hexagonal LaNiIn in P-62m, hexagonal / DFT (r2SCAN) / volume: 22.4 Å³ per atom
Na2BeSiO4 in I-4 / the RPA on the volume (on PBEsol's orbitals) / volume by the RPA: 10.59 Å³ per atom [experimental value: Na2BeSiO4 (Pca21): volume = 10.51 Å³/atom (diffraction)]
GdSbO4 in I41/a / r2SCAN+rVV10 / net magnetic moment: 0.00 μB per atom
tetragonal SiO2N in I41/amd, tetragonal / DFT (r2SCAN) / volume: 15.5 Å³ per atom